Simulation summary

With r²SCAN+SOC, we obtain for a Se$_{\mathrm{Te}}$ center in SrAg$_2$Te$_2$ in I4/mmm (1 of 18 replaced) a substitutional energy of -0.31 eV.

With HSE06, we obtain for a (1 0 0)-oriented surface of γ-tellurium dioxide in P2$_1$2$_1$2$_1$ (d$_{slab}$ = 4.3 Å) an ionization potential (IP) of 6.86 eV.

Calculations on a (1 0 0)-oriented surface of CaMg$_5$Ag$_2$ in Immm (d$_{slab}$ = 9.0 Å) with PBEsol yield a surface energy per unit area of 0.81 J/m².

Calculations on a Mg$_{\mathrm{V}}$ center in VNbO$_4$ in Pbcn (1 of 8 replaced) with r2SCAN yield a cell parameter a of 4.557 Å, a unit-cell parameter b of 11.65 Å, a lattice constant c of 4.850 Å, a doped-site bond distance d$_{avg}$, averaged over the 6 nearest neighbours of 2.046 Å and an atomic volume change ΔΩ/Ω$_0$ of 0.083 %.

With vdW-DF-cx, we obtain for V3FePt12 in P4/mmm a DOS near E$_F$ (about ±0.4 eV) of 1.124 states/eV per atom, an electron spin polarization in an energy window around E$_F$ of 24.09 % and a maximum spin magnetic moment on a single atom of 3.221 μ_B.

Calculations on V$_3$Au$_2$ in I4/mmm with rVV10 yield a DOS near E$_F$ (about ±0.4 eV) of 0.838 states/eV per atom.

With WC, we obtain for Ge substituting for Al (site 1 of 3) in Ru2Ni3PtAl6 in P4/mmm (8.33% Ge) a DOS near E$_F$ (about ±0.4 eV) of 0.427 states/eV per atom.

Calculations on a (1 0 0)-oriented surface of ZrTi$_3$Nb$_3$ in P2$_1$/m (d$_{slab}$ = 13.3 Å) with HSE06 yield a calculated energy gap of 0.00 eV.

Calculations on a slab model of the (11$\bar{2}$0) surface of Ag$_5$Al (roughly 9 Å in thickness, a {110} face of the cubic parent, outermost silver substituted with cadmium) with HSE06 yield a calculated energy gap of 0.00 eV.

Calculations on TiSn$_2$Se$_6$ in C2/m with rev-vdW-DF2 yield a DOS near E$_F$ (about ±0.2 eV) of 0.341 states/eV per atom.

Calculations on a Mn$_{\mathrm{Mg}}$ center in Mg$_4$Rh$_7$As$_6$ in Im$\bar{3}$m (1 of 8 replaced) with PBEsol yield a DOS near E$_F$ (about ±0.4 eV) of 0.363 states/eV per atom, an electron spin polarization in an energy window around E$_F$ of -2.29 %, a cell spin magnetic moment of 4.094 μ_B and a maximum spin magnetic moment on a single atom of 4.052 μ_B.

Calculations on MgMn$_2$O$_8$ in P$\bar{3}$m1 with HSE06+D3 (remark: doubtful: it relaxed to a cell whose proportions differ from the given one's by over 8%) yield a calculated energy gap of 3.04 eV.

Calculations on SrAu$_3$ in R$\bar{3}$m with LDA yield a DOS near E$_F$ (about ±0.2 eV) of 0.326 states/eV per atom and an avg. Fermi velocity v$_F$ of 8.026 10⁵ m/s.

With HSE06, we obtain for the (010) surface of AgAlS2 in Pna21 (3.9 Å film) a calculated energy gap of 3.87 eV. When bulk AgAlS2 (I-42d) is measured, the band gap is 3.13 eV (single crystal, room-temperature gap).

Calculations on a (0 0 1)-oriented surface of CaAuBiSe$_3$ in P2$_1$/m (d$_{slab}$ = 9.5 Å) with r2SCAN (remark: doubtful: it includes the strain energy of another functional's geometry) yield a surface energy per unit area of 0.28 J/m².

Calculations on a Cl$_{\mathrm{O}}$ center (site 3 of 3) in LiMgInO$_3$ in Imm2 (1 of 15 replaced) with WC yield a calculated largest spacing between adjacent energy levels near the Fermi level of 2.200 eV and a calculated HOMO-LUMO energy gap ΔE$_{HL}$ of 0.000 eV.

With r2SCAN, we obtain for an O$_{\mathrm{i}}^{×}$ center in CrAu$_{12}$In$_3$ in P4/mmm (32-atom host supercell) a greatest distance moved by any host atom of 0.486 Å.

Calculations on a (1 0 0)-oriented surface of CdZn$_2$S$_3$ in Imm2 (d$_{slab}$ = 5.8 Å) with HISS yield an ionization potential (IP) of 6.96 eV.

Calculations on Li$_4$Cd$_2$Si$_2$SeS$_5$Te$_2$ in P1 with PBEsol yield a hole eff. mass (directional harmonic avg.) of 0.930 m0 and an excess enthalpy over a mechanical mixture of Cm Li$_2$CdSiSe$_3$Te and Cm Li$_2$CdSiS$_3$Te of -0.868 meV per atom.

Calculations on Zr$_2$Ti$_2$VC$_5$ in R$\bar{3}$m with HSE06 yield a DOS near E$_F$ (about ±0.4 eV) of 0.183 states/eV per atom.

Calculations on a (10$\bar{1}$0)-oriented surface of Mg$_4$Pt$_2$PdAu in R$\bar{3}$m (d$_{slab}$ = 6.5 Å) with PBEsol yield a vacuum work function of 4.01 eV.

Calculations on a V$_{\mathrm{Cu}}^{×}$ center (site 1 of 2) in K$_2$Cu$_3$Se$_4$O$_{12}$ in P$\bar{1}$ (supercell size: 42 atoms, reference: pure elements) with MACE-MPA-0 (machine-learned potential) yield a defect formation enthalpy ΔH$_f$ of 1.62 eV.

With LDA, we obtain for a (1 0 0)-oriented surface of TlAuI$_6$ in C2/m (d$_{slab}$ = 7.2 Å) a vacuum work function of 5.97 eV.

Calculations on the (010) surface of fergusonite LuNbO4 in C2/c (16.2 Å film) with PBEsol yield an EA of 3.93 eV.